compound	space group	functional	remark	cell volume per atom [Å³ per atom]	measured
HfZr3	P6_3/mmc	PET-MAD-S 1.6 (machine-learned potential)	-	23	-
InGaCuO4	R3m	PBE	-	12	-
Fe2SeO6	P42/mnm	SevenNet-0 (machine-learned potential)	not the ground state	10	-
scrutinyite-type O2Sn	-	PBE	-	12	O2Sn (P42/mnm): volume 11.92 Å³/atom (diffraction)